Task: estimate the r2SCAN meta-GGA result for the magnesium beryllium tin phosphide MgBeSn2P4 [I-4, No. 82].
Answer: magnetic moment 0.00 μB per atom

Q: What does TASK give for Cd3Ga2P4S4Si2 [P-4, No. 81]?
A: The calculated excess of the least direct gap over the band gap in TASK is 0.00 eV.

Q: What does r²SCAN+rVV10 give for Bi2Nb3Te5 [I-43m] (temperature: 300)?
A: The lattice thermal conductivity in its best direction at 300 K by the Boltzmann equation in r2SCAN is 6.99 W/(m K), the share of the heat-carrying phonons' scattering that is by four-phonon collisions at 300 K by the Boltzmann equation in r2SCAN is 1.3 %, the free path beyond which half of the heat is carried at 300 K by the Boltzmann equation in r2SCAN is 116.9 nm, the lattice thermal conductivity along a at 300 K by the Boltzmann equation in r2SCAN is 6.99 W/(m K), the lattice thermal conductivity along b at 300 K by the Boltzmann equation in r2SCAN is 6.99 W/(m K) and the lattice thermal conductivity along c at 300 K by the Boltzmann equation in r2SCAN is 6.99 W/(m K).

Task: estimate the r²SCAN+rVV10 result for a (001)-oriented surface of intermetallic Nb3Ag [P4/mmm, No. 123].
Answer: surface energy 1.90 J/m²

Q: What does strained cells' stresses (r²SCAN) give for GeSn2Te3 [P31, No. 144]?
A: The longitudinal modulus, as AMSET was given it is 57 GPa.

Q: What does r²SCAN+U give for the calcium vanadium oxide CaV4O9 [P4/n, No. 85] (temperature: 300)?
A: The share of the heat-carrying phonons' scattering that is by four-phonon collisions at 300 K by the Boltzmann equation in r2SCAN+U is 5.8 % and the free path beyond which half of the heat is carried at 300 K by the Boltzmann equation in r2SCAN+U is 45.8 nm.

Task: estimate the r²SCAN+rVV10 result for ordered GeSe0.8S0.2 [C2/m, No. 12].
Answer: density 5.52 g/cm³, energy above competing phases 92 meV/atom, cohesive energy 3.58 eV/atom and states at Fermi level 0.00 per eV per atom

Q: What does the Bethe-Salpeter equation (on r²SCAN's bands) give for N-phase sodium niobium oxide?
A: The binding energy of the lowest singlet exciton by the Bethe-Salpeter equation is 0.681 eV, the height of the first bright exciton above the lowest singlet is 571 meV, the separation of the lowest singlet from the first that isn't dark is 203 meV and the height of the lowest singlet exciton above the lowest triplet is 173.5 meV.

Task: estimate the r²SCAN+U result for the titanium vanadium oxide Ti2V4O9 [P-3c1, No. 165] (remark: without scattering by spins).
Answer: lattice thermal conductivity along a at 300 K by the Boltzmann equation in r2SCAN+U 15.48 W/(m K), lattice thermal conductivity along b at 300 K by the Boltzmann equation in r2SCAN+U 15.48 W/(m K), lattice thermal conductivity along c at 300 K by the Boltzmann equation in r2SCAN+U 14.14 W/(m K), lattice thermal conductivity in its best direction at 300 K by the Boltzmann equation in r2SCAN+U 15.48 W/(m K) and mean lattice thermal conductivity with one isotope of each element at 300 K by the Boltzmann equation in r2SCAN+U 15.23 W/(m K)

Q: What does HSE06 hybrid DFT give for the thallium barium niobium oxide TlBa2NbO6 [R-3, No. 148]?
A: The magnetic moment is 0.00 μB per atom.

Q: What does Boltzmann equation in r²SCAN+rVV10 give for the potassium aluminum tin phosphide KAl3SnP4 [P63mc, No. 186] (temperature: 300)?
A: The mean lattice thermal conductivity at 300 K by the Boltzmann equation in r2SCAN is 11.31 W/(m K), the lattice thermal conductivity in r2SCAN with dispersion forces at 300 K in the worst direction is 1.90 W/(m K), the ratio of the lattice thermal conductivity in r2SCAN with dispersion forces at 300 K in the best direction to that in the worst is 8.4, the mean width of the phonons, as a share of their frequency, in r2SCAN with dispersion forces at 300 K is 0.5 % and the share of the lattice thermal conductivity that is tunnelling between modes at 300 K by the Boltzmann equation in r2SCAN is 0.87 %.

Q: What does r²SCAN with independent particles and HSE06's gap, where absorption reaches 1 per μm give for the zinc aluminum selenide ZnAl2Se3 [P3m1, No. 156] (remark: by direct transitions alone, 0.61 eV above the indirect gap)?
A: The photon energy at which absorption reaches 1 per μm is 2.56 eV.

Task: estimate the AMSET without the carriers' screening of phonons (r²SCAN's bands fitted to HSE06's, with spin-orbit coupling) result for Ba2AuP [Fm-3m] (temperature: 600, bands: hse06, carriers: holes, doping: 19).
Answer: mobility of holes at 600 K by AMSET 41 cm²/(V s), mobility of holes at 600 K by AMSET along the second-best axis 41 cm²/(V s), share of polar phonons in the pure crystal's scattering of holes at 600 K 93 %, rate at which polar phonons scatter holes in the pure crystal at 600 K 106.7 per ps, mobility with 10¹⁹ holes per cm³ at 600 K by AMSET 38 cm²/(V s) and conductivity with 10¹⁹ holes per cm³ at 600 K by AMSET 61 S/cm

Task: estimate the r²SCAN+rVV10 result for OS2TiTl2 [P21/c, No. 14].
Answer: formation energy -1.40 eV per atom

Q: What does optB86b-vdW give for the cesium strontium arsenide CsSr2As [R-3m, No. 166]?
A: The density is 2.93 g/cm³ and the states at Fermi level is 1.05 per eV per atom.

Q: What does optB86b-vdW give for ordered Ge0.625Si0.375S2 [P1, No. 1]?
A: The formation energy is -0.45 eV per atom.

Task: estimate the r²SCAN+rVV10 result for a (100)-oriented surface of zinc iridium selenide ZnIr2Se4 [Fd-3m, No. 227].
Answer: surface energy 1.11 J/m²

Task: estimate the r²SCAN+rVV10 result for the cadmium tin selenide CdSnSe3 [C2221, No. 20].
Answer: volume 29.6 Å³ per atom

Q: What does r²SCAN+U give for orthorhombic lanthanum titanium trioxide?
A: The largest atomic moment is 0.65 μB, the magnetisation is 0.00 T and the lead of parallel spins over the best other order is -7 meV per magnetic atom.
Measurements on it find an ordered moment of 0.45 μB (orthorhombic, for Ti, 10 K). Measurements on LaTiO3 (phase not stated) find a saturation moment per atom of 0.0014 μB (polycrystal, 4.2 K, weak ferromagnet, approximate value).

Q: What does r²SCAN+rVV10 give for F7H3Li2Mg3Rb2 [Immm, No. 71]?
A: The shear modulus is 44 GPa and the Young's modulus is 106 GPa.

Q: What does r2SCAN meta-GGA give for Bi6Mo2TeO18 [Pc]?
A: The shear modulus is 51 GPa and the Young's modulus is 116 GPa.

Q: What does HSE06 hybrid DFT give for the titanium tungsten oxide TiWO5 [C2/m, No. 12]?
A: The calculated band gap is 3.33 eV.

Q: What does r2SCAN meta-GGA give for the iron vanadium sulfide FeV4S8 [F-43m, No. 216]?
A: The magnetic moment is 0.15 μB per atom.

Task: estimate the HSE06 hybrid DFT result for Pt2TiO6 [P2/m].
Answer: volume 16.3 Å³ per atom

Q: What does r²SCAN+rVV10 give for the hafnium silicide Hf2Si3 [Pmmn, No. 59]?
A: The volume is 16.4 Å³ per atom.

Task: estimate the r2SCAN meta-GGA result for BaMgPt2O6 [P63/mcm].
Answer: bulk modulus 98 GPa

Q: What does r2SCAN meta-GGA give for ScMgAl6 [Fm-3m]?
A: The magnetic moment is 0.00 μB per atom.

Q: What does r²SCAN+U give for the iron chromium oxide Fe2Cr3O12 [Pbcn, No. 60]?
A: The calculated least direct gap is 2.22 eV.

Q: What does r²SCAN+U give for the sodium chromium rhodium oxide NaCr2RhO8 [C2/m, No. 12]?
A: The density is 3.75 g/cm³ and the energy above competing phases is 13 meV/atom.

Task: estimate the r2SCAN meta-GGA result for the scandium carbide Sc3C4 [P2/c, No. 13].
Answer: bulk modulus 145 GPa
In experiments on Sc3C4 (P4/mnc), the bulk modulus is 144 GPa.

Task: estimate the r2SCAN meta-GGA result for the calcium zinc aluminum germanide CaZn2Al2Ge2 [P-3m1, No. 164].
Answer: density 4.29 g/cm³, energy above competing phases 27 meV/atom, cohesive energy 3.18 eV/atom and states at Fermi level 0.10 per eV per atom

Task: estimate the r2SCAN meta-GGA result for Ce2Ta3Nb3S12 [P-62m].
Answer: calculated band gap 0.30 eV